Calculated properties

Calculations on Ba2Au [I4/mmm] with HISS yield a calculated VBM–CBM gap of 0.0 eV.
With DFT-HSE06, we obtain for Cs2LiInF6 [P-3m1] a calculated VBM–CBM gap of 7.7 eV.
With rev-vdW-DF2, we obtain for HfTi2Fe3Al6 [Imm2] (at the lattice parameters of HfTi2Ru3Al6) a calculated VBM–CBM gap of 0.4 eV.
With DFT-HSE06, we obtain for AuAlS2 [I-42d] a calculated VBM–CBM gap of 1.9 eV.
With evGW0@r2SCAN, we obtain for InGa2BN4 [R3m] a calculated VBM–CBM gap of 2.0 eV.
Calculations on InAl4P5 [R3m] (ε_biax = +1% in the (0001) plane, all other strains zero) with M05-2X yield a calculated VBM–CBM gap of 3.9 eV.
Calculations on InGa3As2SbP [Pm] with TASK yield a calculated VBM–CBM gap of 0.4 eV.
When AgAlS2 (I-42d) is measured, the band gap is 3.13 eV (single crystal, room-temperature gap). With PBE0, we obtain for AgAlS2 (silver thioaluminate) [P63/mmc] a calculated VBM–CBM gap of 3.3 eV.
Calculations on Sc6Sn2SiTe3 [C2/m] (at 1.5 GPa) with DFT-HSE06 yield a calculated VBM–CBM gap of 0.0 eV.
Calculations on Ra2LaSbO6 [R-3] (-0.75% uniaxial strain along [11-20]) with DD-r2SCANH yield a calculated VBM–CBM gap of 6.8 eV.
With DFT-HSE06, we obtain for In4P3Sb [I-42m] a calculated VBM–CBM gap of 0.9 eV.
With DFT-HSE06, we obtain for Y2LiSi2 [P4/mbm] (at the lattice parameters of Y2IrSi2) a calculated VBM–CBM gap of 0.0 eV.